First-principles data

With r²SCAN, we obtain for MoP (P6̄m2) ((112̄0) plane strained biaxially by -2%) a mean atomic volume of 14.1 Å³ per atom. Experimentally, unstrained MoP (P-6m2) has a volume of 14.35 Å³/atom (diffraction).

Calculations on NiPtSi₄Zr₂ (Cmc2₁) ((001) plane strained biaxially by +1.5%) with GGA-PBEsol yield a mean atomic volume of 15.7 Å³ per atom.

With MACE-MPA-0 (machine-learned potential), we obtain for GaLuO3 (R3m) a mean atomic volume of 13.0 Å³ per atom.

Calculations on zincblende HgS ((001) plane strained biaxially by +0.75%) with Stillinger-Weber (force field) yield a mean atomic volume of 25.3 Å³ per atom. As measured, unstrained HgS (F-43m) has a volume of 25.05 Å³/atom (diffraction).